Relaxed structures from a DFT study of Nb on Y's site in Y3Al5O12 (Ia-3d)

They can include metastable forms and reference structures, such as a clean host or a free molecule. Learned potentials proposed many of the starting structures, and made any amorphous part.

A periodic cell (Al40NbO96Y23, charge -1, atomic moments summing to 0.9 μB), relaxed in r2SCAN with forces of up to 0.14 eV/Å left:
160
Lattice="0 0 -12.0104 0 12.0104 0 12.0104 0 0" pbc="T T T"
Al 5.988 -0.001 -12.006
Al 9.001 1.496 -12.005
Al 3.008 4.493 -12.003
Y 9.025 4.491 -12
Al 0.008 5.989 -12
Al 2.99 10.494 -12.001
Al 12.007 11.994 -11.992
Y 2.948 1.47 -11.928
O 0.605 7.79 -11.653
O 11.377 10.215 -11.65
O 5.411 1.784 -11.631
O 6.612 4.215 -11.637
O 7.785 0.363 -11.407
O 4.225 5.63 -11.406
O 10.227 6.371 -11.406
O 1.75 11.585 -11.394
O 9.602 2.623 -10.791
O 2.399 3.386 -10.773
O 8.41 8.635 -10.798
O 3.635 9.367 -10.804
Y 0.054 2.921 -10.479
Al 6.011 2.998 -10.504
Al 0.012 9.017 -10.524
Y 6.008 9.008 -10.51
O 11.627 0.62 -10.215
O 0.381 5.406 -10.221
O 6.383 6.607 -10.223
O 5.638 11.4 -10.219
O 3.387 1.208 -9.628
O 8.652 4.789 -9.609
O 2.643 7.219 -9.621
O 9.375 10.799 -9.619
O 7.227 2.399 -9.371
O 4.796 3.604 -9.374
O 10.813 8.418 -9.381
O 1.252 9.624 -9.433
Nb 1.502 0 -9.007
Al 4.493 0 -9.008
Y 7.506 0 -9.009
Al 10.52 0 -9.008
Al 3.006 2.984 -8.992
Al 9.025 2.998 -9.006
Al 1.511 6.006 -9.008
Y 4.503 6.005 -9.007
Al 7.52 6.005 -9.008
Y 10.539 6.005 -9.008
Al 3.007 9.027 -9.024
Al 9.024 9.012 -9.009
O 1.252 2.386 -8.583
O 10.813 3.592 -8.634
O 4.796 8.407 -8.641
O 7.227 9.611 -8.646
O 9.375 1.211 -8.397
O 2.642 4.792 -8.394
O 8.652 7.221 -8.406
O 3.387 10.803 -8.388
O 5.638 0.611 -7.796
O 6.383 5.404 -7.793
O 0.381 6.606 -7.795
O 11.627 11.391 -7.8
Al 0.012 2.993 -7.492
Y 6.008 3.002 -7.506
Al 6.011 9.013 -7.512
Y 0.055 9.091 -7.536
O 3.636 2.643 -7.212
O 8.41 3.376 -7.218
O 2.399 8.626 -7.243
O 9.602 9.387 -7.225
O 1.75 0.426 -6.622
O 10.227 5.64 -6.61
O 4.225 6.381 -6.609
O 7.786 11.648 -6.609
O 11.378 1.796 -6.365
O 0.606 4.221 -6.363
O 6.612 7.796 -6.378
O 5.412 10.227 -6.385
Y 2.949 10.54 -6.088
Al 5.989 0.002 -6.01
Al 12.006 0.016 -6.024
Al 2.991 1.517 -6.015
Y 9.005 1.502 -6.005
Y 3.005 4.509 -6.006
Al 9.014 4.509 -6.004
Al 0.008 6.022 -6.016
Al 6.01 6.011 -6.006
Al 3.008 7.519 -6.012
Y 9.025 7.52 -6.015
Al 9.002 10.514 -6.01
O 11.411 7.808 -5.656
O 6.603 1.79 -5.632
O 5.408 4.225 -5.632
O 0.604 10.246 -5.623
O 4.2 0.375 -5.415
O 7.798 5.641 -5.401
O 1.796 6.383 -5.401
O 10.217 11.644 -5.404
O 2.397 2.645 -4.786
O 9.605 3.376 -4.783
O 3.603 8.66 -4.806
O 8.401 9.381 -4.793
Al 5.999 3.004 -4.499
Y 12.009 3.002 -4.499
Y 5.988 9.018 -4.517
Al 12.005 9.015 -4.516
O 0.36 0.615 -4.216
O 11.643 5.411 -4.223
O 5.635 6.609 -4.216
O 6.361 11.409 -4.218
O 8.63 1.215 -3.603
O 3.37 4.785 -3.597
O 9.379 7.219 -3.607
O 2.621 10.798 -3.602
O 4.786 2.398 -3.367
O 7.216 3.608 -3.366
O 1.206 8.403 -3.381
O 10.788 9.612 -3.378
Al 1.491 0 -3.002
Y 4.474 0.001 -3.002
Al 7.493 0 -3.002
Y 10.51 0 -3.002
Al 2.995 2.992 -2.986
Al 9.003 3.003 -2.997
Y 1.501 6.005 -3.003
Al 4.5 6.005 -3.003
Y 7.507 6.005 -3.003
Al 10.513 6.005 -3.003
Al 2.994 9.019 -3.019
Al 9.003 9.008 -3.009
O 10.788 2.399 -2.627
O 1.207 3.607 -2.625
O 7.216 8.403 -2.639
O 4.786 9.613 -2.638
O 2.621 1.213 -2.403
O 9.379 4.792 -2.398
O 3.37 7.226 -2.409
O 8.63 10.796 -2.401
O 6.361 0.602 -1.787
O 5.634 5.401 -1.789
O 11.643 6.599 -1.782
O 0.359 11.397 -1.789
Y 5.987 2.993 -1.488
Al 12.005 2.997 -1.49
Al 5.999 9.007 -1.507
Y 12.009 9.008 -1.506
O 8.401 2.63 -1.212
O 3.602 3.352 -1.199
O 9.605 8.635 -1.222
O 2.397 9.365 -1.219
O 10.217 0.367 -0.6
O 1.796 5.628 -0.605
O 7.798 6.369 -0.606
O 4.2 11.637 -0.589
O 0.603 1.765 -0.383
O 5.408 7.786 -0.374
O 6.602 10.221 -0.373
O 11.41 4.203 -0.35
Al 6.011 5.999 0
Y 3.004 7.502 0.001
Al 9.014 7.502 -0.002
Y 9.005 10.509 0

A periodic cell (Al40NbO96Y23, charge +1, atomic moments summing to 0.8 μB), relaxed in r2SCAN:
160
Lattice="0 0 -12.0104 0 12.0104 0 12.0104 0 0" pbc="T T T"
Al 9.003 1.497 -12.001
Al 3.001 4.499 -11.994
Y 9.012 4.498 -12.009
Al 0.001 6.002 -12.008
Al 6.005 6.001 -12.009
Al 3.003 10.498 -11.987
Al 0.012 11.992 -12.008
Al 5.994 12.006 -12.008
O 11.407 10.227 -11.66
O 5.374 1.775 -11.618
O 6.608 4.211 -11.634
O 0.611 7.799 -11.63
O 7.783 0.365 -11.4
O 4.215 5.633 -11.388
O 10.228 6.37 -11.405
O 1.804 11.623 -11.287
O 9.639 2.611 -10.783
O 2.394 3.354 -10.777
O 8.415 8.641 -10.797
O 3.606 9.359 -10.791
Y 0.016 3.008 -10.505
Al 6.01 2.993 -10.505
Al 0 9.031 -10.52
Y 6.012 8.998 -10.512
O 11.76 0.527 -10.165
O 0.37 5.388 -10.222
O 6.371 6.614 -10.216
O 5.614 11.405 -10.217
O 8.648 4.787 -9.61
O 2.612 7.235 -9.602
O 9.399 10.801 -9.613
O 3.252 1.157 -9.535
O 7.23 2.392 -9.373
O 4.776 3.567 -9.377
O 10.817 8.412 -9.377
O 1.197 9.733 -9.395
Nb 1.501 0 -9.008
Al 4.489 0 -9.008
Y 7.506 0 -9.008
Al 10.524 0 -9.007
Al 2.99 3 -8.99
Al 9.019 3.001 -9.003
Al 1.492 6.005 -9.008
Y 4.499 6.006 -9.007
Al 7.513 6.005 -9.008
Y 10.513 6.006 -9.007
Al 2.991 9.011 -9.026
Al 9.019 9.01 -9.012
O 1.198 2.28 -8.621
O 10.817 3.6 -8.638
O 4.776 8.444 -8.638
O 7.23 9.618 -8.643
O 3.253 10.853 -8.481
O 9.399 1.21 -8.403
O 2.612 4.776 -8.414
O 8.648 7.224 -8.405
O 5.614 0.605 -7.798
O 6.371 5.397 -7.8
O 0.37 6.623 -7.793
O 11.76 11.483 -7.85
Al 0 2.98 -7.496
Y 6.012 3.012 -7.504
Y 0.016 9.004 -7.51
Al 6.01 9.018 -7.511
O 3.606 2.651 -7.225
O 8.415 3.369 -7.218
O 2.394 8.657 -7.239
O 9.638 9.401 -7.232
O 1.805 0.387 -6.73
O 10.228 5.641 -6.61
O 4.215 6.378 -6.628
O 7.783 11.645 -6.616
O 11.407 1.783 -6.357
O 0.61 4.212 -6.385
O 6.608 7.799 -6.381
O 5.374 10.235 -6.397
Al 0.012 0.018 -6.008
Al 5.994 0.004 -6.007
Al 3.002 1.512 -6.029
Y 9.001 1.504 -5.996
Y 3.004 4.509 -5.994
Al 9.014 4.508 -6.002
Al 0.001 6.008 -6.007
Al 6.005 6.009 -6.007
Al 3.001 7.512 -6.021
Y 9.012 7.514 -6.007
Y 2.986 10.513 -6
Al 9.003 10.514 -6.014
O 0.608 10.242 -5.654
O 6.598 1.79 -5.639
O 5.398 4.223 -5.634
O 11.413 7.807 -5.642
O 4.195 0.37 -5.408
O 7.795 5.642 -5.406
O 1.788 6.38 -5.41
O 10.236 11.642 -5.44
O 2.392 2.623 -4.796
O 9.614 3.374 -4.785
O 3.6 8.645 -4.805
O 8.404 9.384 -4.796
Al 5.999 3.006 -4.5
Y 12.009 3.014 -4.499
Al 0.001 9.024 -4.509
Y 6.001 9.009 -4.511
O 0.39 0.594 -4.232
O 11.646 5.402 -4.22
O 5.632 6.613 -4.22
O 6.365 11.408 -4.221
O 8.642 1.208 -3.61
O 3.366 4.788 -3.606
O 9.381 7.223 -3.611
O 2.633 10.796 -3.62
O 4.785 2.398 -3.367
O 7.218 3.602 -3.366
O 1.214 8.412 -3.377
O 10.798 9.63 -3.375
Al 1.51 0 -3.003
Y 4.5 0.001 -3.002
Al 7.5 0 -3.002
Y 10.513 0 -3.002
Al 3.001 3 -3
Al 9.008 3.001 -2.999
Y 1.501 6.005 -3.003
Al 4.502 6.005 -3.003
Y 7.506 6.005 -3.003
Al 10.511 6.005 -3.003
Al 3.001 9.01 -3.006
Al 9.008 9.01 -3.007
O 10.798 2.38 -2.63
O 1.214 3.597 -2.628
O 7.218 8.408 -2.639
O 4.785 9.613 -2.638
O 2.632 1.215 -2.385
O 9.381 4.788 -2.395
O 3.366 7.223 -2.4
O 8.642 10.802 -2.394
O 6.365 0.603 -1.784
O 5.632 5.397 -1.785
O 11.646 6.608 -1.785
O 0.39 11.417 -1.773
Al 0.001 2.987 -1.496
Y 6.001 3.001 -1.494
Al 5.999 9.004 -1.505
Y 12.009 8.996 -1.507
O 8.405 2.627 -1.208
O 3.6 3.365 -1.201
O 9.615 8.637 -1.22
O 2.392 9.388 -1.209
O 10.236 0.37 -0.564
O 1.788 5.631 -0.595
O 7.795 6.369 -0.6
O 4.196 11.641 -0.596
O 0.608 1.769 -0.351
O 11.412 4.203 -0.363
O 5.398 7.788 -0.371
O 6.598 10.221 -0.367
Y 2.986 1.498 -0.004
Y 3.004 7.501 -0.012
Al 9.014 7.503 -0.004
Y 9.001 10.507 -0.01

A periodic cell (Al40NbO96Y23, charge -1, atomic moments summing to 0.9 μB), relaxed in r2SCAN with forces of up to 0.10 eV/Å left:
160
Lattice="0 0 -12.0104 0 12.0104 0 12.0104 0 0" pbc="T T T"
Al 9 1.491 -12.005
Al 3.012 4.5 -12.005
Y 9.034 4.487 -11.994
Al 0.01 5.987 -12.001
Al 6.013 5.998 -12.007
Y 3.001 7.503 -12.008
Al 2.99 10.495 -11.999
Al 5.985 12.009 -11.999
Al 11.996 11.992 -12.006
Y 2.924 1.48 -11.908
O 0.605 7.791 -11.653
O 11.376 10.211 -11.654
O 5.416 1.781 -11.623
O 6.614 4.213 -11.634
O 7.786 0.356 -11.403
O 4.227 5.637 -11.406
O 10.229 6.371 -11.405
O 1.74 11.576 -11.389
O 9.597 2.616 -10.789
O 2.407 3.407 -10.764
O 8.407 8.632 -10.798
O 3.629 9.369 -10.8
Y 0.079 2.9 -10.487
Al 6.013 2.998 -10.499
Al 0.01 9.016 -10.522
Y 6.005 9.008 -10.507
O 11.608 0.614 -10.229
O 0.386 5.414 -10.221
O 6.383 6.608 -10.218
O 5.634 11.395 -10.211
O 3.406 1.223 -9.621
O 8.651 4.785 -9.604
O 2.649 7.22 -9.617
O 9.374 10.793 -9.614
O 7.227 2.395 -9.364
O 4.802 3.614 -9.368
O 10.809 8.412 -9.382
O 1.243 9.615 -9.422
Nb 1.501 0.092 -9.097
Al 3.018 2.999 -8.99
Al 9.028 2.992 -9.006
Al 1.516 6.007 -9.007
Y 4.51 6.011 -9.004
Al 7.519 6.003 -9.005
Y 10.535 5.992 -9.013
Al 2.997 9.037 -9.019
Al 9.022 9.006 -9.011
Al 4.492 12.006 -8.998
Y 7.507 12.009 -9.007
Al 10.521 12.001 -9.003
O 1.262 2.381 -8.573
O 10.817 3.587 -8.636
O 4.791 8.415 -8.636
O 7.228 9.606 -8.64
O 9.379 1.203 -8.393
O 2.647 4.796 -8.385
O 8.654 7.218 -8.406
O 3.358 10.819 -8.387
O 5.639 0.606 -7.79
O 6.384 5.406 -7.788
O 0.381 6.605 -7.794
O 11.654 11.39 -7.815
Al 0.012 2.991 -7.493
Y 6.011 3.003 -7.501
Al 6.009 9.014 -7.507
Y 0.045 9.069 -7.537
O 3.639 2.646 -7.209
O 8.412 3.372 -7.217
O 2.398 8.634 -7.234
O 9.611 9.385 -7.226
O 1.76 0.414 -6.616
O 10.229 5.633 -6.61
O 4.225 6.383 -6.605
O 7.786 11.643 -6.604
O 11.383 1.792 -6.366
O 0.606 4.219 -6.365
O 6.613 7.798 -6.373
O 5.403 10.229 -6.381
Y 2.958 10.538 -6.068
Al 0.005 0.011 -6.035
Al 5.992 0.004 -6.004
Al 2.993 1.514 -6.014
Y 9.009 1.5 -6.006
Y 3.006 4.509 -5.999
Al 9.013 4.505 -6.002
Al 0.007 6.016 -6.013
Al 6.012 6.011 -6.002
Al 3.005 7.517 -6.008
Y 9.027 7.511 -6.019
Al 9.004 10.51 -6.011
O 11.411 7.804 -5.654
O 6.606 1.79 -5.629
O 5.408 4.225 -5.628
O 0.605 10.237 -5.632
O 4.203 0.374 -5.408
O 7.8 5.642 -5.399
O 1.795 6.38 -5.398
O 10.223 11.639 -5.412
O 2.398 2.645 -4.788
O 9.605 3.373 -4.783
O 3.603 8.657 -4.801
O 8.4 9.376 -4.795
Y 0.002 3 -4.501
Al 6.001 3.004 -4.496
Y 5.986 9.022 -4.508
Al 12.008 9.011 -4.515
O 0.355 0.61 -4.218
O 11.641 5.408 -4.221
O 5.638 6.612 -4.214
O 6.359 11.41 -4.215
O 8.63 1.211 -3.605
O 3.372 4.787 -3.596
O 9.375 7.216 -3.61
O 2.622 10.796 -3.602
O 4.784 2.397 -3.368
O 7.214 3.604 -3.361
O 1.208 8.4 -3.378
O 10.788 9.608 -3.38
Al 1.487 -0.001 -3.004
Y 4.478 0.006 -2.988
Al 2.993 2.993 -2.984
Al 9 2.999 -2.996
Y 1.501 6.002 -3
Al 4.504 6.005 -2.999
Y 7.506 5.997 -2.995
Al 10.509 6.002 -3.002
Al 2.996 9.015 -3.013
Al 9.002 9.005 -3.008
Al 7.494 12.008 -3
Y 10.504 12.007 -3.008
O 10.787 2.398 -2.634
O 1.205 3.61 -2.631
O 7.214 8.402 -2.639
O 4.784 9.613 -2.63
O 2.616 1.213 -2.41
O 9.379 4.787 -2.395
O 3.372 7.224 -2.406
O 8.63 10.791 -2.402
O 6.362 0.597 -1.782
O 5.634 5.397 -1.784
O 11.641 6.597 -1.785
O 0.356 11.387 -1.794
Y 5.98 2.986 -1.484
Al 12.002 2.997 -1.497
Al 6 9.005 -1.503
Y 12.008 9.002 -1.506
O 8.4 2.626 -1.211
O 3.599 3.355 -1.199
O 9.605 8.63 -1.223
O 2.397 9.367 -1.216
O 10.211 0.36 -0.61
O 1.798 5.633 -0.608
O 7.799 6.363 -0.602
O 4.196 11.64 -0.583
O 0.596 1.756 -0.404
O 11.415 4.201 -0.353
O 5.408 7.786 -0.371
O 6.601 10.22 -0.369
Al 9.012 7.498 -0.001
Y 9.003 10.503 0

A periodic cell (Al20NbO48Y11, charge +2), relaxed in HSE06 with forces of up to 0.16 eV/Å left:
80
Lattice="6.0052 6.0052 -6.0052 6.0052 6.0052 6.0052 6.0052 -6.0052 -6.0052" pbc="T T T"
O 11.843 0.492 -10.139
Al 10.539 -0.001 -9.011
Al 9.021 2.998 -8.998
O 13.185 2.218 -8.654
O 9.412 1.202 -8.407
Al 12.001 2.959 -7.507
O 8.416 3.384 -7.201
O 7.783 -0.363 -6.606
O 6.61 -4.226 -6.353
O 11.418 1.77 -6.354
O 12.605 4.195 -6.39
Al 9.001 -1.5 -6.002
Al 12.019 0.011 -5.996
Y 8.996 1.5 -6.01
Al 9.02 4.5 -5.965
Y 15.006 4.501 -6.008
Al 11.999 5.991 -6.004
O 6.6 1.811 -5.622
O 10.233 -0.367 -5.432
O 13.79 6.367 -5.41
O 7.837 5.646 -5.219
O 8.408 -2.659 -4.787
O 14.421 2.618 -4.817
O 9.604 3.346 -4.776
Y 6.018 -2.952 -4.526
Al 5.996 3.049 -4.508
Y 12.024 3.002 -4.504
O 6.362 -0.612 -4.223
O 12.406 0.587 -4.235
O 11.609 5.399 -4.209
O 8.616 1.229 -3.594
O 15.416 4.802 -3.612
O 9.178 7.131 -3.497
O 4.822 2.409 -3.361
O 7.177 3.804 -3.359
O 13.236 8.409 -3.369
Al 8.995 -2.993 -2.993
Y 4.501 0 -3.005
Al 7.492 0 -3.006
Y 10.512 -0.002 -3.005
Al 9.004 2.989 -3.017
Nb 7.51 5.998 -3.002
Al 10.484 6.004 -3.005
Y 13.511 6.005 -3.003
O 4.82 -2.409 -2.65
O 10.789 2.425 -2.638
O 13.238 3.601 -2.642
O 9.186 4.87 -2.513
O 8.617 -1.227 -2.417
O 2.647 1.219 -2.393
O 5.832 5.512 -1.873
O 6.362 0.611 -1.787
O 11.609 6.61 -1.801
Y 6.014 2.947 -1.487
Al 12.02 2.996 -1.505
Y 12.022 9.005 -1.503
O 8.407 2.657 -1.225
O 3.638 3.397 -1.22
O 9.604 8.662 -1.236
O 7.839 6.359 -0.806
O 4.191 -0.358 -0.598
O 10.234 0.366 -0.578
O 11.377 4.218 -0.396
Y 2.993 1.516 -0.057
Al 9.002 1.498 -0.009
Al 11.999 6.017 -0.006
Al 9.02 7.508 -0.05
Y 9.002 4.487 0.051
O 6.609 4.224 0.34
O 11.418 10.241 0.343
O 5.371 1.785 0.391
O 10.194 6.361 0.592
O 9.644 2.607 1.214
Al 6.013 3.008 1.5
O 8.653 4.784 2.386
O 4.782 3.577 2.633
Al 7.525 6.004 2.999
Al 9.022 9.011 2.987
O 6.4 5.415 4.226
Al 6.019 5.992 5.99

A periodic cell (Al20NbO48Y11, charge +1, net moment 1 μB), relaxed in HSE06 with forces of up to 0.17 eV/Å left:
80
Lattice="6.0052 6.0052 -6.0052 6.0052 6.0052 6.0052 6.0052 -6.0052 -6.0052" pbc="T T T"
O 11.772 0.529 -10.161
Al 10.53 -0.001 -9.011
Al 9.017 3.002 -9.007
Al 15.002 2.997 -8.998
O 13.203 2.277 -8.64
O 9.394 1.205 -8.41
Al 12.008 2.971 -7.505
O 8.412 3.375 -7.208
O 7.79 -0.365 -6.606
O 6.614 -4.225 -6.359
O 11.408 1.78 -6.356
O 12.609 4.201 -6.382
Al 9.004 -1.503 -6.002
Y 9.004 1.499 -6.01
Al 9.013 4.498 -5.977
Y 15.012 4.504 -6.007
Al 6.019 5.992 -6.004
Al 12.004 6 -6.008
O 6.604 1.802 -5.633
O 10.231 -0.368 -5.425
O 13.796 6.369 -5.41
O 7.818 5.631 -5.282
O 8.403 -2.653 -4.787
O 14.417 2.628 -4.808
O 9.613 3.35 -4.786
Y 6.014 -2.99 -4.511
Al 6.003 3.034 -4.511
Y 12.017 3.004 -4.503
O 6.366 -0.61 -4.22
O 12.394 0.593 -4.229
O 11.627 5.403 -4.212
O 8.629 1.223 -3.599
O 15.398 4.798 -3.607
O 9.25 7.155 -3.536
O 4.813 2.408 -3.368
O 7.197 3.73 -3.377
O 13.23 8.408 -3.371
Y 4.502 0 -3.006
Al 7.499 0 -3.006
Y 10.512 -0.002 -3.005
Al 3.012 3.002 -3.01
Al 8.999 3.006 -3.018
Nb 7.51 6.003 -3.005
Al 10.492 6.004 -3.005
Y 13.511 6.004 -3.005
O 4.813 -2.409 -2.644
O 10.791 2.419 -2.637
O 13.231 3.601 -2.64
O 9.251 4.851 -2.474
O 8.628 -1.224 -2.412
O 2.643 1.215 -2.396
O 5.766 5.474 -1.853
O 6.366 0.608 -1.791
O 11.627 6.606 -1.799
Y 6.013 2.989 -1.504
Al 12.017 2.995 -1.502
Y 12.016 9.006 -1.505
O 8.403 2.651 -1.224
O 3.624 3.384 -1.214
O 9.613 8.659 -1.226
O 7.818 6.377 -0.732
O 4.199 -0.365 -0.598
O 10.231 0.367 -0.585
O 11.391 4.213 -0.384
Y 2.997 1.5 -0.017
Al 9.004 1.502 -0.01
Y 9.004 4.504 0.01
Al 6.018 6.017 -0.007
Al 12.003 6.009 -0.003
Al 9.013 7.511 -0.035
O 6.614 4.223 0.347
O 11.408 10.23 0.346
O 5.386 1.791 0.378
O 10.204 6.368 0.592
O 9.629 2.62 1.208
Al 6.012 3.008 1.497
O 8.649 4.789 2.389
O 4.785 3.584 2.631
Al 7.517 6.004 2.999
O 6.388 5.41 4.223

A periodic cell (Al20NbO48Y11, net moment 2 μB), relaxed in HSE06 with forces of up to 0.17 eV/Å left:
80
Lattice="6.0052 6.0052 -6.0052 6.0052 6.0052 6.0052 6.0052 -6.0052 -6.0052" pbc="T T T"
O 11.69 0.632 -10.186
Al 10.533 -0.001 -9.011
O 13.244 2.349 -8.635
O 9.385 1.205 -8.406
Al 12.021 2.977 -7.511
O 8.411 3.368 -7.209
O 7.794 -0.362 -6.611
O 6.619 -4.22 -6.376
O 11.401 1.781 -6.372
O 12.61 4.202 -6.376
Al 9.005 -1.503 -6.01
Y 9.006 1.499 -6.01
Al 9 4.504 -5.984
Y 15.014 4.502 -6.006
Al 6.011 6.005 -5.992
Al 12.003 6.003 -6.006
O 6.605 1.801 -5.64
O 10.226 -0.369 -5.42
O 7.777 5.626 -5.354
O 13.8 6.366 -5.406
O 8.398 -2.635 -4.792
O 14.416 2.635 -4.807
O 9.62 3.365 -4.787
Y 6.017 -3.017 -4.509
Al 6.016 3.027 -4.505
Y 12.015 3.004 -4.503
O 6.367 -0.595 -4.219
O 12.38 0.6 -4.221
O 11.636 5.398 -4.212
O 8.643 1.214 -3.606
O 15.39 4.799 -3.611
O 9.332 7.179 -3.639
O 4.812 2.409 -3.367
O 7.24 3.655 -3.382
O 13.226 8.404 -3.368
Al 3.012 -3.005 -3.004
Y 4.501 -0.001 -3.007
Al 7.505 -0.001 -3.006
Y 10.513 -0.001 -3.005
Al 3.013 3.003 -3.007
Al 9.007 3.018 -3.005
Nb 7.509 6.004 -3.005
Al 10.489 6.004 -3.005
Y 13.511 6.003 -3.005
Al 9.006 8.991 -3.007
O 4.813 -2.411 -2.644
O 10.796 2.413 -2.636
O 13.227 3.605 -2.643
O 8.642 -1.215 -2.405
O 2.643 1.214 -2.41
O 9.332 4.829 -2.372
O 6.367 0.593 -1.792
O 5.685 5.372 -1.83
O 11.636 6.611 -1.799
Y 6.016 3.016 -1.507
Al 12.017 3.004 -1.502
Y 12.014 9.005 -1.504
O 8.398 2.634 -1.218
O 3.604 3.367 -1.212
O 9.619 8.643 -1.225
O 7.776 6.383 -0.658
O 4.199 -0.364 -0.596
O 10.225 0.367 -0.59
O 11.412 4.212 -0.367
Y 2.993 1.498 0.01
Al 9.005 1.502 -0.002
Y 9.001 4.508 -0.016
Al 6.01 6.004 -0.019
Al 12.003 6.006 -0.005
Al 9 7.505 -0.028
O 5.407 1.792 0.361
O 6.619 4.217 0.364
O 11.401 10.229 0.362
O 10.204 6.368 0.591
O 9.608 2.637 1.206
Al 6.011 3 1.496
O 8.648 4.789 2.404
O 4.791 3.59 2.631
Al 7.512 6.005 2.999
O 6.375 5.403 4.214

A periodic cell (Al20NbO48Y11, charge -1, net moment 1 μB), relaxed in HSE06:
80
Lattice="6.0052 6.0052 -6.0052 6.0052 6.0052 6.0052 6.0052 -6.0052 -6.0052" pbc="T T T"
O 11.626 0.631 -10.22
Al 10.527 -0.001 -9.011
O 13.257 2.397 -8.6
O 9.375 1.21 -8.414
Al 12.021 2.989 -7.5
O 8.413 3.357 -7.218
O 7.801 -0.364 -6.612
O 6.615 -4.231 -6.392
O 11.389 1.79 -6.368
O 12.608 4.212 -6.363
Al 9.008 -1.507 -6.01
Al 12.013 0.007 -6.027
Y 9.01 1.496 -6.009
Al 9.001 4.494 -5.996
Y 15.016 4.506 -6.007
Al 6.008 5.997 -5.99
O 6.604 1.792 -5.653
O 10.222 -0.37 -5.408
O 7.764 5.593 -5.402
O 13.806 6.368 -5.404
O 8.401 -2.619 -4.78
O 14.418 2.646 -4.798
O 9.632 3.362 -4.796
Y 6.048 -3.076 -4.489
Al 6.015 3.015 -4.516
Y 12.012 3.003 -4.502
O 6.372 -0.587 -4.217
O 12.372 0.609 -4.213
O 11.647 5.408 -4.216
O 8.65 1.207 -3.617
O 15.38 4.794 -3.602
O 9.395 7.213 -3.637
O 4.81 2.413 -3.372
O 7.252 3.607 -3.417
O 13.22 8.403 -3.369
Y 4.504 0 -3.006
Al 7.51 -0.001 -3.006
Y 10.51 0 -3.006
Al 3.013 2.998 -2.992
Al 9.009 3.02 -3.013
Nb 7.508 6.004 -3.005
Al 10.495 6.004 -3.005
Y 13.513 6.004 -3.005
Al 9.009 8.988 -2.998
O 4.81 -2.415 -2.639
O 10.799 2.402 -2.636
O 13.221 3.606 -2.642
O 8.65 -1.209 -2.394
O 2.639 1.211 -2.418
O 9.396 4.795 -2.374
O 6.372 0.585 -1.794
O 5.62 5.373 -1.796
O 11.647 6.601 -1.795
Al 12.013 3.004 -1.499
Y 6.048 3.075 -1.525
Y 12.011 9.006 -1.507
O 8.401 2.618 -1.231
O 3.589 3.353 -1.204
O 9.632 8.646 -1.216
O 4.201 -0.367 -0.592
O 10.222 0.368 -0.603
O 7.764 6.417 -0.609
O 11.427 4.203 -0.355
Y 8.968 4.524 -0.076
Al 5.998 0.013 -0.007
Al 9.009 1.506 -0.002
Al 12.003 5.991 0.001
Al 9.001 7.515 -0.015
Y 2.962 1.482 0.07
O 5.421 1.801 0.348
O 6.615 4.229 0.38
O 11.389 10.22 0.358
O 10.207 6.371 0.586
O 9.594 2.65 1.198
Al 6.007 3 1.493
O 8.644 4.792 2.413
O 4.794 3.602 2.631
Al 9.018 3.006 2.986
Al 7.507 6.005 3
O 6.366 5.394 4.207

A periodic cell (Al20NbO48Y11, charge -2), relaxed in HSE06:
80
Lattice="6.0052 6.0052 -6.0052 6.0052 6.0052 6.0052 6.0052 -6.0052 -6.0052" pbc="T T T"
O 11.633 0.688 -10.227
Al 10.559 0.014 -9.022
O 13.257 2.46 -8.619
O 9.38 1.221 -8.431
Al 12.025 2.996 -7.506
O 8.416 3.357 -7.216
O 7.808 -0.347 -6.625
O 6.63 -4.215 -6.396
O 11.374 1.811 -6.364
O 12.619 4.213 -6.36
Al 9.011 -1.494 -6.015
Al 11.994 0.018 -5.995
Y 9.02 1.504 -6.019
Al 9.009 4.501 -5.997
Y 15.027 4.509 -6.012
Al 6.028 6.01 -5.968
O 6.599 1.796 -5.663
O 7.775 5.61 -5.451
O 10.21 -0.363 -5.375
O 13.82 6.367 -5.401
O 8.403 -2.612 -4.794
O 14.436 2.659 -4.8
O 9.662 3.358 -4.814
Y 6.029 -3.043 -4.495
Al 6.031 3.024 -4.516
Y 12.017 3.013 -4.508
O 6.379 -0.574 -4.23
O 12.368 0.631 -4.197
O 11.655 5.427 -4.225
O 9.399 7.223 -3.69
O 8.671 1.191 -3.637
O 15.397 4.811 -3.611
O 7.32 3.542 -3.453
O 4.825 2.432 -3.373
O 13.221 8.403 -3.365
Y 4.511 0.016 -3.02
Al 7.522 -0.001 -3.012
Y 10.519 -0.005 -2.999
Al 3.033 3.016 -2.997
Al 9.044 2.989 -3.021
Al 10.477 6.018 -3.02
Y 13.52 6.014 -3.012
Al 9 8.972 -3.009
Nb 7.512 5.815 -2.826
O 13.228 3.621 -2.657
O 4.808 -2.399 -2.64
O 10.827 2.371 -2.642
O 8.666 -1.2 -2.392
O 2.647 1.226 -2.429
O 9.485 4.717 -2.393
O 6.381 0.563 -1.803
O 11.643 6.612 -1.81
O 5.543 5.394 -1.714
Al 12.027 3.01 -1.509
Y 6.121 3.157 -1.535
Y 12.014 9.014 -1.508
O 8.426 2.564 -1.246
O 3.572 3.364 -1.209
O 9.634 8.65 -1.218
O 4.214 -0.365 -0.602
O 10.24 0.364 -0.592
O 7.713 6.454 -0.55
O 11.458 4.211 -0.364
Y 8.908 4.535 -0.156
Al 6.01 0.024 -0.018
Y 2.994 1.49 0.041
Al 9.03 1.503 0.01
Al 11.997 5.999 -0.016
Al 8.998 7.518 -0.022
O 5.439 1.811 0.329
O 6.606 4.247 0.436
O 11.399 10.224 0.355
O 10.205 6.374 0.569
O 9.59 2.673 1.19
Al 6.001 2.993 1.498
O 8.648 4.804 2.437
O 4.791 3.594 2.637
Al 9.02 3.02 2.978
Al 7.51 6.013 3.002
O 6.368 5.395 4.204
